[DFT (r2SCAN)] tetragonal Gd2SrSe4 in I-42d: max. atomic moment = 7.00 Bohr magnetons, volume magnetization μ_0M = 0.00 T, energy gain of the FM state over the most stable alternative spin configuration = -3 meV per magnetic atom
[DFT (r2SCAN)] A15 V3Ge: red-green coordinate a* minus yellow-blue coordinate b* = -0.2
[DFT (r2SCAN)] cubic FeN (iron mononitride) in F-43m: magnetic moment per atom = 0.00 μB/atom
[hybrid DFT (HSE06)] α-bismuth ferrite: HSE06 birefringence at 193 nm = 0.049, 193 nm refractive index calculated with the HSE06 hybrid functional = 2.38
[DFT (r2SCAN)] hexagonal InY2Se in P6_3/mmc: crystallographic density D_x = 5.74 g/cm^3, formation energy with respect to competing phases = 65 meV per atom, cohesive energy of the solid = 4.56 eV per atom, Fermi-level density of states = 0.60 per eV per atom
[Boltzmann equation in the hybrid HSE06] tetragonal Hg5Tl2Te8 in I-4m2, temperature: 300 (remark: k-mesh untested): HSE06-BTE ⟨κ_l⟩ at 300 K = 0.692 W/m-K, HSE06 Boltzmann-transport lattice thermal conductivity κ_l along the poorest-conducting direction at 300 K = 0.67 W/m-K, lattice thermal conductivity anisotropy ratio κ_max/κ_min at 300 K (BTE, HSE06) = 1.04
[DFT (r2SCAN)] chalcopyrite cadmium germanium phosphide: volume per atom = 22.4 Å³/atom [experiment: volume = 22.15 Å³/atom (diffraction)]
[DFT (r2SCAN)] LaAuTl2 in I4/mmm: G-modulus = 18 GPa, modulus of elasticity = 48 GPa
[DFT (r2SCAN)] monoclinic As4Se5 in P2_1: bulk elastic modulus = 6 GPa
[Boltzmann equation in r2SCAN+U] MgCr2O4 in Fd-3m (remark: without scattering by spins): r2SCAN+U Boltzmann-transport phonon thermal conductivity anisotropy factor (highest/lowest direction) at T = 300 K = 1.00, lattice thermal conductivity along the least conductive direction at 300 K (BTE, r2SCAN+U) = 58.84 W/m-K, κ_l,avg at T = 300 K from r²SCAN+U = 58.8 W/m-K
[r2SCAN, from the optical spectrum] monoclinic Bi2Y2O in C2/m: Drude plasma frequency = 2.45 eV
[DFT (PBEsol)] rhombohedral BaHfB2O6 in R-3c: magnetic moment per atom = 0.00 μB/atom
[Boltzmann equation in r2SCAN, with As's mass set to 50.9] scheelite-type YAsO4 in I41/a, temperature: 300, grain: 20, mass of: As, mass: 50.9: coherence fraction κ_C/(κ_P + κ_C) at 300 K from r2SCAN BTE calculations with one element's mass modified = 2.73 %, four-phonon contribution to the total scattering rate of heat-carrying phonons at 300 K with one element's mass modified (BTE, r2SCAN) = 2.7 %, mean free path Λ_50 at which the normalized cumulative κ_lat reaches 0.5 (r²SCAN BTE, one element's mass modified, T = 300 K) = 33.7 nm, BTE-calculated LTC along the a axis at 300 K using r2SCAN with one element assigned a different mass = 11.99 W/m-K, κ_L along b at 300 K (r2SCAN, phonon BTE, modified mass for one element) = 11.99 W/m-K, κ_ph ∥ c (300 K, phonon BTE, DFT-r2SCAN, modified mass for one element) = 8.63 W/m-K
[r2SCAN+U] triclinic Ni2CuSeO6 in P1: crystallographic density D_x = 6.01 g/cm^3, formation energy with respect to competing phases = 90 meV per atom
[DD-RSH-CAM with spin-orbit coupling] triclinic Ga2Si4O11 in P-1: calculated energy by which the lowest direct gap exceeds the band gap with the DD-RSH-CAM functional = 0.00 eV
[r2SCAN+rVV10] MgV8O20 in P-1: magnetic moment per atom = 0.00 μB/atom
[DFT (r2SCAN)] SrGaAsO in P63mc, (10-10) surface: E_surf = 0.66 J/m2
[Boltzmann equation in r2SCAN] orthorhombic ZnCd2Te3 in Imm2, temperature: 300, grain: 50: r2SCAN BTE lattice thermal conductivity at 300 K, averaged over x, y and z = 4.94 W/m-K, r2SCAN BTE phonon thermal conductivity κ_ph in the direction of poorest heat conduction at 300 K = 4.69 W/m-K, κ_ph anisotropy ratio (max/min, 300 K, r2SCAN-BTE) = 1.11, mean relative phonon linewidth at 300 K (BTE, r2SCAN) = 1.70 %, fraction of the phonon thermal conductivity carried by interband tunneling at 300 K (r2SCAN BTE) = 1.53 %, r2SCAN orientationally averaged lattice thermal conductivity κ_lat for 50 nm grains at 300 K = 1.9 W/m-K
[r2SCAN+rVV10] monoclinic Sn2Li2S3 in C2/m: enthalpy of formation = -0.90 eV per atom
[r2SCAN+rVV10] KGe2N3 in Cmc21: magnetic moment per atom = 0.00 μB/atom
[r2SCAN+U] monoclinic V5CaO7 in P2_1: enthalpy of formation = -2.48 eV per atom
[perturbation theory (r2SCAN)] imiterite (HgAg2S2): high-frequency dielectric constant used as input to AMSET = 9.3
[r2SCAN+rVV10] Mg2PtO4 in P4322: enthalpy of formation = -2.07 eV per atom
[r2SCAN, quasi-harmonic to first order] L12 yttrium trialuminide: mean linear thermal expansion coefficient at 300 K from r2SCAN = 13.9 10⁻⁶/K, linear thermal expansivity α averaged from 300 K to 1000 K using the r2SCAN meta-GGA = 14.9 10⁻⁶/K, r2SCAN Grüneisen parameter γ at 300 K = 1.68, isochoric temperature derivative of pressure at 300 K from r2SCAN = 3.33 MPa/K